formula; symmetry; system; experimental value; functional; remark; result
Ba₂NaO₆I; #139; F on the O site, substitution level 1/18; -; HSEsol; -; "calculated maximum bandgap in the neighbourhood of the Fermi energy 1.530 eV; calculated ε(lowest unoccupied) − ε(highest occupied) 1.427 eV; cell spin magnetic moment 1 Bohr magnetons; largest on-site spin moment 0.216 Bohr magnetons"
AlYGeO₅; #55; -; -; r2SCAN+D3(BJ)-ATM; -; "calculated maximum bandgap in the neighbourhood of the Fermi energy 4.867 eV; calculated ε(lowest unoccupied) − ε(highest occupied) 4.867 eV"
MgBaTe₂O₇; #40; Sb on the Te site (4-fold site), substitution level 1/12; -; PBEsol; doubtful: the cell isn't fully relaxed; "calculated maximum bandgap in the neighbourhood of the Fermi energy 1.494 eV; calculated ε(lowest unoccupied) − ε(highest occupied) 0.483 eV"
In5Ga2P7; P1; -; -; HSE06; -; "calculated maximum bandgap in the neighbourhood of the Fermi energy 1.649 eV; calculated ε(lowest unoccupied) − ε(highest occupied) 1.649 eV"
hexagonal gallium monotelluride; #194; -; GaTe (P63/mmc): smallest direct gap 1.45 eV (film, optical transmission); HSE06+D3(BJ); -; "calculated maximum bandgap in the neighbourhood of the Fermi energy 0.910 eV; calculated ε(lowest unoccupied) − ε(highest occupied) 0.910 eV"
RuBa₂H₆; #225; -; -; BLYP; -; "calculated maximum bandgap in the neighbourhood of the Fermi energy 1.845 eV; calculated ε(lowest unoccupied) − ε(highest occupied) 1.845 eV"
AgC₄N₃ (silver(I) tricyanomethanide); #46; Cl on the N site (site 2 of 2), substitution level 1/12; -; evGW0@r2SCAN; -; "calculated maximum bandgap in the neighbourhood of the Fermi energy 4.172 eV; calculated ε(lowest unoccupied) − ε(highest occupied) 4.172 eV"
Bi4Si3O12; I-43d; Ag substituting for Si, 1 in 6; undoped Bi4Si3O12 (I-43d): optical gap 4.35 eV (single crystal, transmission cut-off wavelength); HSE06; -; "calculated maximum bandgap in the neighbourhood of the Fermi energy 2.844 eV; calculated ε(lowest unoccupied) − ε(highest occupied) 0.000 eV; cell spin magnetic moment 1 Bohr magnetons; largest on-site spin moment 0.072 Bohr magnetons"
tetragonal potassium metaniobate; -; Cs on the K site, substitution level 1/8; -; DD-r2SCANH; -; "calculated maximum bandgap in the neighbourhood of the Fermi energy 3.498 eV; calculated ε(lowest unoccupied) − ε(highest occupied) 3.498 eV"
YHSe₂; -; nanosheet; -; HSEsol; -; "calculated maximum bandgap in the neighbourhood of the Fermi energy 2.622 eV; calculated ε(lowest unoccupied) − ε(highest occupied) 2.622 eV"
SnSi3C2Ge2; C2; -; -; PBEsol; -; "calculated maximum bandgap in the neighbourhood of the Fermi energy 0.247 eV; calculated ε(lowest unoccupied) − ε(highest occupied) 0.247 eV"
sphalerite zinc telluride; -; Sc on the Zn site, substitution level 1/16; undoped ZnTe (F-43m): band gap 2.26 eV (298 K); B3PW91; doubtful: the moment doesn't fit the electron count, so bands are partly filled on this k-mesh; "calculated maximum bandgap in the neighbourhood of the Fermi energy 2.128 eV; calculated ε(lowest unoccupied) − ε(highest occupied) 0.000 eV; cell spin magnetic moment 0.750 Bohr magnetons; largest on-site spin moment 0.460 Bohr magnetons"
ScO2; C2/m; Se substituting for O (next to 4 Sc), 1 in 16; -; GW (G0W0@r2SCAN); -; "calculated maximum bandgap in the neighbourhood of the Fermi energy 4.864 eV; calculated ε(lowest unoccupied) − ε(highest occupied) 4.864 eV"
AuK₂P; #63; -; -; HSE06; -; "calculated maximum bandgap in the neighbourhood of the Fermi energy 1.500 eV; calculated ε(lowest unoccupied) − ε(highest occupied) 1.500 eV"
cuprite red copper oxide; -; P on the Cu site, substitution level 1/32; undoped Cu2O (Pn-3m): band gap 2.0 eV (bulk); HSE06; doubtful; "calculated maximum bandgap in the neighbourhood of the Fermi energy 0.799 eV; calculated ε(lowest unoccupied) − ε(highest occupied) 0.799 eV"
BeSiSb₂; #122; Al on the Si site, substitution level 1/8; -; HSE06; -; "calculated maximum bandgap in the neighbourhood of the Fermi energy 0.841 eV; calculated ε(lowest unoccupied) − ε(highest occupied) 0.000 eV"
Hf₂GaRbO₆; #123; -; -; r2SCAN; -; "calculated maximum bandgap in the neighbourhood of the Fermi energy 2.194 eV; calculated ε(lowest unoccupied) − ε(highest occupied) 2.194 eV"
HgAg₄Ge₂S₇; #9; Pt on the Ag site (site 4 of 4), substitution level 1/8; -; r2SCANh; -; "calculated maximum bandgap in the neighbourhood of the Fermi energy 0.813 eV; calculated ε(lowest unoccupied) − ε(highest occupied) 0.813 eV; cell spin magnetic moment 1 Bohr magnetons; largest on-site spin moment 0.481 Bohr magnetons"
Zn₆MgSe₇; #160; neutral Se vacancy defect (site 7 of 7), 42 atoms per supercell; -; r2SCAN0; -; "calculated maximum bandgap in the neighbourhood of the Fermi energy 3.243 eV; calculated ε(lowest unoccupied) − ε(highest occupied) 3.243 eV"
Zn₂CdMg₃O₆; #21; neutral Mg vacancy defect (site 1 of 2), 48 atoms per supercell; -; r2SCANh; -; "calculated maximum bandgap in the neighbourhood of the Fermi energy 2.036 eV; calculated ε(lowest unoccupied) − ε(highest occupied) 0.399 eV; cell spin magnetic moment 2 Bohr magnetons; largest on-site spin moment 0.548 Bohr magnetons"
zinc-blende ZnS; F-43m; Rh substituting for Zn, 6.25% Rh; undoped ZnS (β, F-43m): band gap 3.6 eV (0 K); HSE06; -; "calculated maximum bandgap in the neighbourhood of the Fermi energy 2.144 eV; calculated ε(lowest unoccupied) − ε(highest occupied) 2.144 eV; cell spin magnetic moment 3 Bohr magnetons; largest on-site spin moment 1.866 Bohr magnetons"
Mg6NiO8; Fm-3m; neutral O vacancy (5-fold site), 60-atom cell; -; DD-r2SCANH; doubtful; calculated maximum bandgap in the neighbourhood of the Fermi energy 2.580 eV
Cd₃S₂Se; #43; Cl on the Se site, substitution level 1/4; -; TASK; -; "calculated maximum bandgap in the neighbourhood of the Fermi energy 2.133 eV; calculated ε(lowest unoccupied) − ε(highest occupied) 0.000 eV"
AlMg₂NaS₄; #121; In on the Al site, substitution level 1/8; -; HSE06; -; "calculated maximum bandgap in the neighbourhood of the Fermi energy 4.341 eV; calculated ε(lowest unoccupied) − ε(highest occupied) 4.341 eV"